## InAl7Sb8 in C2
HSE06 with spin-orbit coupling results
SOC-induced band gap narrowing (HSE06): 0.22 eV

## Pt3AgSn6 in I4/mmm, (111) surface
r²SCAN results
E$_{surf}$: 0.53 J m-2

## trigonal LaSc$_{18}$Hf$_5$N$_{24}$ in P$\bar{3}$m1, no. 164
r²SCAN results
incompressibility: 222 GPa

## rhombohedral ScMo$_2$N$_3$ in R32, no. 155
r²SCAN results
magnetic moment: 0.00 μ_B/atom

## Fe5Co6Si in Immm
r²SCAN results
magnetic moment: 2.11 μ_B/atom

## triclinic (NH$_4$)$_2$ThW$_6$(HS$_3$)$_2$(S$_2$)$_4$S$_2$Cl$_{12}$ (10$\bar{1}$) in P$\bar{1}$, no. 2, against: water
HSE06, as a correction to r2SCAN+rVV10 results
remark: about 0.8 eV more on a face of like energy
ionisation potential at the HSE06 level: 5.87 eV
EA (HSE06): 2.87 eV

## rhombohedral CaY$_3$Al$_8$ in R3m, no. 160
r²SCAN results
modulus of rigidity: 60 GPa
Young's modulus (Y): 144 GPa

## ZrO2 in Pca21
r²SCAN results
average volume per atom: 11.4 Å³ per atom
lab value: volume 11.28 Å³/atom (diffraction)

## tetragonal Ni$_4$Al$_5$ in I4/mmm, no. 139
r²SCAN results
ΔH$_f$: -0.59 eV atom⁻¹

## monoclinic GaAl$_3$O$_6$ (100) in Pc, no. 7
r²SCAN results
E$_{surf}$: 1.55 J m-2

## monoclinic PdMoO$_4$ in C2/c, no. 15
r2SCAN+U results
D$_{calc}$: 4.55 g cm⁻³
signed distance to the hull of all other phases (positive above): 76 meV per atom

## hexagonal VAlB$_4$ in P6/mmm, no. 191
r²SCAN results
magnetic moment: 0.00 μ_B/atom

## tetragonal MgGa$_2$Te$_4$ (101) in I$\bar{4}$, no. 82
r2SCAN+rVV10 results
E$_{surf}$: 0.55 J m-2

## NiFe2O4 in Imma, (110) surface
r²SCAN results
remark: may be polar
E$_{surf}$: 1.47 J m-2

## rhombohedral NdAgS$_2$ (0001) in R$\bar{3}$m, no. 166, alt. termination
r2SCAN+rVV10 results
remark: may be polar
E$_{surf}$: 1.13 J m-2

## monoclinic Ca$_8$PbSn$_3$O$_{16}$ in P2/m, no. 10
r²SCAN results
ΔH$_f$: -2.64 eV atom⁻¹

## cubic W$_4$Ir$_4$In$_3$Ga (311) in P$\bar{4}$3m, no. 215
GGA-PBEsol results
E$_{surf}$: 2.15 J m-2

## trigonal Ge$_3$Si in P3m1, no. 156
r²SCAN results
D$_{calc}$: 4.64 g cm⁻³
signed distance to the hull of all other phases (positive above): 25 meV per atom
cohesive energy: 4.05 eV atom⁻¹

## triclinic Ga$_3$AlO$_6$ in P$\bar{1}$, no. 2
HSE results
ΔH$_f$: -2.25 eV atom⁻¹

## trigonal Hf$_3$AlC$_2$ in P$\bar{3}$m1, no. 164
r²SCAN results
D$_{calc}$: 11.01 g cm⁻³
signed distance to the hull of all other phases (positive above): 14 meV per atom
cohesive energy: 7.20 eV atom⁻¹
electronic DOS g(E$_F$): 0.29 per eV per atom
lab value: Hf3AlC2 (P63/mmc): density 10.65 g/cm³ (theoretical density from lattice parameters)

## tetragonal Cu2HgSnTe4 in I-42m
r²SCAN results
modulus of rigidity: 21 GPa
Young's modulus (Y): 54 GPa

## MgNi26Pd2In8Ga3N8 in Pm, (001) surface
r²SCAN results
r2SCAN-calculated energy of nondissociative adsorption of CO$_2$: -0.62 eV

## tetragonal Ag$_2$MgGeO$_4$ in I$\bar{4}$, no. 82
HSE results
computed minimum direct energy gap: 2.18 eV
computed E$_g$^SOC: 1.92 eV

## tetragonal MnHf$_4$N$_5$ in I4/m, no. 87
r²SCAN results
modulus of rigidity: 164 GPa
Young's modulus (Y): 406 GPa

## orthorhombic Ac$_3$MgIr in Imm2, no. 44
r2SCAN+rVV10 results
D$_{calc}$: 8.92 g cm⁻³
signed distance to the hull of all other phases (positive above): 23 meV per atom
cohesive energy: 4.58 eV atom⁻¹
electronic DOS g(E$_F$): 0.85 per eV per atom

## monoclinic La$_2$NdCuAl$_2$O$_9$ in C2/c, no. 15, neutral missing oxygen atom, O-rich limit
r²SCAN results
energy of formation: 1.55 eV

## Cu3Ga3Si5P8S4 in C2
HSE results
ΔH$_f$: -0.46 eV atom⁻¹

## trigonal SrMnTeO$_6$ in P312, no. 149
r²SCAN results
average volume per atom: 13.5 Å³ per atom

## Pr2CoRu3Si4 in P-4m2
r²SCAN results
remark: 4f moments left out
magnetic moment: 0.00 μ_B/atom

## tetragonal CdZnTe$_2$ in I$\bar{4}$2d, no. 122, hydrogen interstitial defect
the study of a defect (r2SCAN, against HSE06's band edges) results
defect formation energy (DFE) with E$_F$ at the center of the band gap, under defect-favoring growth conditions: 1.99 eV

## rhombohedral Zn$_{13}$InAsS$_{13}$ in R3, no. 146
r2SCANh results
magnetic moment: 0.00 μ_B/atom

## tetragonal BaLaO in P4/nmm, no. 129
r²SCAN results
remark: the magnetic order is undecided
magnetic moment: 0.00 μ_B/atom